First-principles data

When PbTe (Fm-3m) is measured, the volume is 29.18 Å³/atom (diffraction). Calculations on lead telluride (PbTe) in P6_3/mmc with DFT (LDA) yield an average volume per atom of 32.7 Å³/atom.